Calculations on W6V5Nb (Immm) with r2SCAN yield a calculated E_g (with SOC) of 0.00 eV. Calculations on Ni2GeTe (Pmmn) with HSE06 yield a calculated E_g (with SOC) of 0.00 eV. Calculations on Mg2SnN (P63/mmc) with r2SCAN yield a calculated E_g (with SOC) of 0.00 eV. Calculations on AuPdSb (I4mm) with HSE06 yield a calculated E_g (with SOC) of 0.00 eV. With r2SCAN, we obtain for Cu4Sr3Sb4 (Immm) a calculated E_g (with SOC) of 0.00 eV. Calculations on InAuAg2Ca4 (R-3m) with r2SCAN yield a calculated E_g (with SOC) of 0.00 eV. Calculations on Ta3Li2N5 (C2/m) with HSE06 yield a calculated E_g (with SOC) of 0.00 eV. Calculations on ThTe2Cl2 (C2/m) with r2SCAN+rVV10 yield a calculated E_g (with SOC) of 0.00 eV. With HSE06, we obtain for Rh3CoNa4O8 (R-3m) a calculated E_g (with SOC) of 3.02 eV. With r2SCAN, we obtain for SnTlPt2 (Pmmn) a calculated E_g (with SOC) of 0.00 eV. With r2SCAN, we obtain for AuPdSrBa (Amm2) a calculated E_g (with SOC) of 0.00 eV. With HSE06, we obtain for YCI (C2/m) a calculated E_g (with SOC) of 0.00 eV. When it is measured, the band gap is 0 eV (a metal, no gap). With r2SCAN+rVV10, we obtain for Bi2AsSe (P2/c) a calculated E_g (with SOC) of 0.00 eV. With HSE06, we obtain for Bi2Pd5Se2 (C2/m) a calculated E_g (with SOC) of 0.00 eV. Calculations on Au3PtBa8 (C222) with r2SCAN yield a calculated E_g (with SOC) of 0.00 eV. Calculations on Bi4In2MgBa2 (C2/m) with r2SCAN+rVV10 yield a calculated E_g (with SOC) of 0.00 eV. With r2SCAN+rVV10, we obtain for Bi2RhMg2 (I41/amd) a calculated E_g (with SOC) of 0.00 eV. Calculations on ZnAu5La (I-4m2) with r2SCAN yield a calculated E_g (with SOC) of 0.00 eV. Calculations on Sn3Ni12Ta (P4/mmm) with r2SCAN yield a calculated E_g (with SOC) of 0.00 eV. Calculations on FeTi2Hf8Sb5 (I422) with r2SCAN yield a calculated E_g (with SOC) of 0.00 eV. Calculations on Ga2ZnAu2Y (P-3m1) with r2SCAN yield a calculated E_g (with SOC) of 0.00 eV. With r2SCAN, we obtain for Sn2Ga3Mg8 (Cmmm) a calculated E_g (with SOC) of 0.00 eV. Calculations on PdMgLiSb (F-43m) with HSE06 yield a calculated E_g (with SOC) of 0.00 eV. With r2SCAN, we obtain for Al2Au2Sr (P4/nmm) a calculated E_g (with SOC) of 0.00 eV. Calculations on Sn2Au7Ge2 (C2/m) with r2SCAN yield a calculated E_g (with SOC) of 0.00 eV. With r2SCAN, we obtain for SnDyLi (P63mc) (remark: 4f levels left out) a calculated E_g (with SOC) of 0.00 eV. Calculations on InAu2Mg2 (P4/mbm) with r2SCAN yield a calculated E_g (with SOC) of 0.00 eV. With HSE06, we obtain for Rh2BiTe3 (P-3m1) a calculated E_g (with SOC) of 0.00 eV. With r2SCAN, we obtain for OsTbB2 (Pnma) (remark: 4f levels left out) a calculated E_g (with SOC) of 0.00 eV. Calculations on Ir3VTi2 (Pmmm) with r2SCAN yield a calculated E_g (with SOC) of 0.00 eV. Calculations on CuGaTeSe (R3m) with r2SCAN+rVV10 yield a calculated E_g (with SOC) of 0.00 eV. Experiment gives CuGaTeSe (I-42d) a band gap of 1.5 eV (film, optical transmittance and reflectance). Calculations on Bi3Ti2Sb (Fmm2) with r2SCAN yield a calculated E_g (with SOC) of 0.00 eV.